Calculated properties

With DFT-LDA, we obtain for GaInAsSb in R3m, rhombohedral (+1.5% uniaxial strain along [0001]) an average volume per atom of 27.9 A^3/atom.
With DFT-LDA, we obtain for Na2TiCl6 in Fm-3m an average volume per atom of 22.0 A^3/atom.
Calculations on Fe6AgNi in P-6m2, hexagonal with GGA-PBEsol yield an average volume per atom of 11.4 A^3/atom.
With GGA-PBEsol, we obtain for NaLi2CuO2 in I4mm, tetragonal an average volume per atom of 11.6 A^3/atom.
With GGA-PBEsol, we obtain for Pt5Ge2Si3 in P4/mmm an average volume per atom of 15.0 A^3/atom.
Calculations on ZnSn2GeO4 in Cm (-1.2% biaxial strain in the (100) plane) with MACE-MPA-0 (machine-learned potential) yield an average volume per atom of 16.6 A^3/atom.
With PET-MAD-S 1.6+D3(BJ) (machine-learned potential), we obtain for HfS2 (hafnium disulphide) in Fd-3m, cubic (-2% biaxial strain in the (111) plane) an average volume per atom of 21.9 A^3/atom.
With MACE-MPA-0+D3(BJ) (machine-learned potential), we obtain for HfCl4 (hafnium tetrachloride) in P2/c, monoclinic an average volume per atom of 27.8 A^3/atom. When it is measured, the volume is 27.35 Å³/atom (diffraction).
Calculations on rock-salt ZrN in Fm-3m with SevenNet-0 (machine-learned potential) yield an average volume per atom of 12.3 A^3/atom. Experiment gives it a volume of 11.99 Å³/atom (diffraction).
Calculations on CoRuAl2 in P4/mmm with GGA-PBEsol yield an average volume per atom of 12.3 A^3/atom.
Calculations on BiVO4 in P4/nbm with GGA-PBEsol yield an average volume per atom of 12.5 A^3/atom. Experiment gives BiVO4 (Pbcn) a volume of 13.46 Å³/atom (diffraction).
Calculations on GaAlP2 in P3m1, trigonal with PET-OMAD-S+D3(BJ) (machine-learned potential) yield an average volume per atom of 19.8 A^3/atom.